PBE run on delafossite CuAlO2 in R-3m, rhombohedral finished: ε_s = 10 [experiment: static permittivity = 5.5 (single crystal, along c, polarized infrared reflectance)]
PBE+U run on CoNi2OF4 in Cmc21, orthorhombic finished: cell volume per atom = 13 Å³ per atom
GW (G₀W₀@LDA) run on cubic CsGeCl3 in Pm-3m finished: calculated minimum direct energy gap = 1.868 eV
PBE run on CsTlTiCl6 in P3m1, trigonal finished: formation energy = -1.7 eV per atom
PBEsol run on Al3As2Sb in Cm, monoclinic, +3% biaxial (001) strain at constant perpendicular cell length finished: calculated minimum direct energy gap = 0.996 eV
PBE run on PdPt2Ni9 in P4/mmm, tetragonal finished: density of electronic states g(E) within roughly 0.4 eV on either side of the Fermi level = 1.512 states/eV per atom, spin polarization around the Fermi energy = -59.79 %, highest spin magnetic moment among all atomic sites = 0.741 μ_B
r²SCAN run on Co4VGeO8 in P1, triclinic finished: net magnetic moment μ = 0.8 μB per atom
PBE+D3(BJ) run on Lu2Bi2AsCl in P3m1 finished: formation energy = -0.6 eV per atom
PBEsol run on TaNb3O8 in Cmmm, orthorhombic finished: unit-cell parameter a = 6.959 Å, b = 6.967 Å, unit cell dimension c = 5.773 Å, ρ = 6.973 g cm⁻³, mean NN distance = 2.012 Å, smallest first-neighbour distance of niobium = 2.004 Å
r²SCAN run on γ′-Ni3Al finished: net magnetic moment μ = 0.2 μB per atom [experiment: saturation moment per atom = 0.0575 μB (L12)]
PBEsol run on GaAlAsSb in R3m, +2% uniaxial strain along [0001] finished: calculated energy gap = 0.3 eV
PBE run on PtSi in F-43m, cubic finished: ρ = 9.264 g cm⁻³, mean NN distance = 2.351 Å, unit-cell parameter a = 5.429 Å, shortest Pt–X distance (X any atom) = 2.351 Å [experiment: PtSi (Pnma): density = 12.4 g/cm³ (300 K)]
LDA run on Ge3Hf3N8 in Pm finished: average electron effective mass = 0.33 m₀
r²SCAN run on Hf3ZrO8 in P1, +3% shear strain between [010] and [001] finished: calculated minimum direct energy gap = 4.495 eV
PBEsol run on ZrMoN2 in P-6m2, hexagonal finished: density of electronic states g(E) within roughly 0.2 eV on either side of the Fermi level = 0.528 states/eV per atom, mean Fermi speed = 2.653 10⁵ m/s
PET-MAD-S 1.6 (machine-learned potential) run on AuSbS2 in P3m1, trigonal, pressure: 0.5 GPa finished: cell volume per atom = 26 Å³ per atom